With r2SCAN, we obtain for rhombohedral Lu6MoO12 (R-3) a magnetic moment per atom of 0.0 μB per atom.

Calculations on K2NiF4-type Ba2SnO4 with r2SCAN yield a magnetic moment per atom of 0.0 μB per atom.

With r2SCAN, we obtain for α2-Ti3Al a magnetic moment per atom of 0.0 μB per atom.

With r2SCAN+U, we obtain for Na2Ta4O11 (sodium tantalum oxide) (R-3c) a magnetic moment per atom of 0.0 μB per atom.

With HSEsol, we obtain for AgAuICl (Cc) a magnetic moment per atom of 0.0 μB per atom.

Calculations on RhSiTe (Pbca) with HSEsol yield a magnetic moment per atom of 0.0 μB per atom.

With r2SCAN, we obtain for BaIrO3 (C2/c) a magnetic moment per atom of 0.2 μB per atom. Measurements on BaIrO3 (9-layer polytype, C2/m) find a saturation moment per atom of 0.006 μB (5 K, magnetisation).

With r2SCAN+rVV10, we obtain for CaIn2Se4 (calcium indium selenide) (Cccm) a magnetic moment per atom of 0.0 μB per atom.

With r2SCAN, we obtain for AgGaSeS (Cc) a magnetic moment per atom of 0.0 μB per atom.

Calculations on Ga2O3 (gallium oxide) (R-3) with r2SCAN yield a magnetic moment per atom of 0.0 μB per atom.

Calculations on ZnIn2Ga2O7 (zinc indium gallium oxide) (P63mc) with PBEsol yield a magnetic moment per atom of 0.0 μB per atom.

Calculations on Li2MgGe2Te4 (R-3m) with r2SCAN+rVV10 yield a magnetic moment per atom of 0.0 μB per atom.

With r2SCAN, we obtain for SrFe2Si2 (strontium iron silicide) (I4/mmm) a magnetic moment per atom of 0.0 μB per atom.

With r2SCAN, we obtain for PtSi2 (Cmce) a magnetic moment per atom of 0.0 μB per atom.

Calculations on CsKIn2Sb8 (C2) with r2SCAN+rVV10 yield a magnetic moment per atom of 0.0 μB per atom.

Calculations on Pr3HfAs2F7 (P63/mmc) with r2SCAN (remark: 4f moments left out) yield a magnetic moment per atom of 0.0 μB per atom.

Calculations on LaMgZnNbN4 (I-4) with r2SCAN yield a magnetic moment per atom of 0.0 μB per atom.

With r2SCAN, we obtain for SrMo2O7 (strontium molybdenum oxide) (C2/c) a magnetic moment per atom of 0.0 μB per atom.

With r2SCAN, we obtain for La3NdNi2Ti2O12 (P-1) (remark: 4f moments left out) a magnetic moment per atom of 0.0 μB per atom.

Calculations on (SF3)(BF4) (P23) with r2SCAN+rVV10 yield a magnetic moment per atom of 0.0 μB per atom.

With r2SCAN, we obtain for ScB12 (scandium boride) (I-42m) a magnetic moment per atom of 0.0 μB per atom.

With r2SCAN+rVV10, we obtain for In4C6Te5 (P-3m1) a magnetic moment per atom of 0.0 μB per atom.

Calculations on Pd3SnO8 (palladium tin oxide) (P2/m) with r2SCAN yield a magnetic moment per atom of 0.0 μB per atom.

With r2SCAN, we obtain for LiSc3Sb4 (lithium scandium antimonide) (Pm-3m) a magnetic moment per atom of 0.0 μB per atom.